At the G₀W₀@r²SCAN (with r²SCAN's spin-orbit coupling added) level, ordered Mg₀.₄Cd₀.₆Se (I-4m2, tetragonal) shows a calculated direct QP gap (G₀W₀+SOC) of 2.58 eV and a calculated E_g,dir − E_g (G0W0+SOC) of 0.00 eV.
At the r²SCAN+rVV10 level, CdIn2Se4 (I-42m) shows a crystallographic density D_x of 5.50 g/cm3, a formation energy with respect to competing phases of -23 meV per atom and a cohesive energy (E_coh) of 3.20 eV per atom. Experiment gives CdIn2Se4 (P-42m) a density of 5.54 g/cm³ (direct experimental density, not x-ray).
At the DFT (r2SCAN) level, a neutral nitrogen vacancy (VN) in Hf₃PtN (Cmcm, orthorhombic) (μ_N at the N-rich limit) shows a ΔE_f of 4.48 eV.
At the DFT (r2SCAN) level, a (10-12) slab of Nb₁₀Ge₇ (P-31m, trigonal) shows a surface energy γ of 1.99 J/m^2.
At the DFT (r2SCAN) level, a neutral sulfur vacancy (VS) in monoclinic sodium antimony disulfide (C2/c, monoclinic) (μ_S at the S-rich limit) shows a ΔE_f of 1.74 eV.
At the DFT (r2SCAN) level, the (3-1-21) surface of Li12Cd6In (R-3) shows a surface energy γ of 0.67 J/m^2.
According to DFT (r2SCAN), Ru₃Rh₁₃ (Amm2, orthorhombic) has a degree of elongation of the equilibrium particle shape of 1, a flatness of the equilibrium crystal shape of 1, a weighted surface energy of the Wulff shape of 2.51 J/m^2, a formation energy ΔE_f for a 5 nm crystallite of 0.288 eV per atom and an equilibrium morphology sphericity of 0.94.
According to DFT (r2SCAN), a (012) slab of TiRhSi (Pnma, orthorhombic) has a work function of 4.16 eV.
At the r²SCAN+rVV10 level, the (010) surface of CaSn2O3 (Pnma) shows an ionization potential of 5.07 eV.
At the DFT (r2SCAN) level, Ge in dilute solid solution in Hf₄GaN₂ (Cmcm, orthorhombic) shows a ΔH_sol(Ge on N site) of 1.08 eV, a heat of solution of germanium on the nitrogen sublattice at the solubility limit of 2.36 eV and a ΔV per Ge-for-N substitution of 18.7 Å³.
At the r²SCAN+rVV10 level, fluorite-type uranium dinitride shows an atomic volume of 12.1 A^3/atom. As measured, UN2 (Fm-3m) has a volume of 12.40 Å³/atom (diffraction).
At the DFT (r2SCAN) level, the (10-13) surface of Ge2Te3 (P-31m) shows a work function of 4.90 eV.
According to DFT (r2SCAN), AuAl31O48 (R3) (remark: the magnetic order is undecided) has a largest local moment of 0.84 μ_B, a magnetization of 0.03 T and an energy of the lowest non-ferromagnetic order relative to the ferromagnetic state of 0.0 meV per magnetic atom.
According to hybrid DFT (HSE06), Ag₃GeP₇ (P2₁/m, monoclinic) has a calculated bandgap of 0.77 eV.
At the DFT (r2SCAN) level, the (010) surface of BiCuPtS2 (Cmc21) shows a surface energy γ of 0.44 J/m^2.
At the DFT (r2SCAN) level, Pt₅AlSb (P4/mmm, tetragonal) shows a ΔE_f of -0.57 eV per atom.
At the DFT (r2SCAN) level, La₃YO₆ (Ia-3, cubic) shows a ΔE_f of -3.72 eV per atom.
At the DFT (r2SCAN) level, the (105) surface of Cs2Rb4O (I4/mmm) shows a surface energy γ of 0.07 J/m^2.
According to DFT (r2SCAN), the (105) surface of CaMn2Ge2 (I4/mmm) has a work function of 3.59 eV.
At the r²SCAN+rVV10 level, a (102) slab of Nd₂CoSb₄ (P-4m2, tetragonal) shows a surface energy γ of 1.03 J/m^2.
According to r²SCAN+rVV10, TbSeBr (Pmmn, orthorhombic) has an atomic volume of 30.8 A^3/atom.
According to hybrid DFT (HSE06), Sr₃Ga₂O₆ (P2₁, monoclinic) has a calculated E_g (direct) of 4.14 eV and a calculated E_g^SOC of 4.12 eV.
At the hybrid DFT (HSE06) level, yttrium diselenide (C2/m, monoclinic) shows a calculated E_g (direct) of 2.41 eV.
At the r²SCAN+rVV10 level, Bi₇NiSb₂₄S₄₈ (Cm, monoclinic) shows a crystallographic density D_x of 5.02 g/cm3, a formation energy with respect to competing phases of 42 meV per atom, a cohesive energy (E_coh) of 3.28 eV per atom and a density of states at the Fermi energy of 0.14 per eV per atom.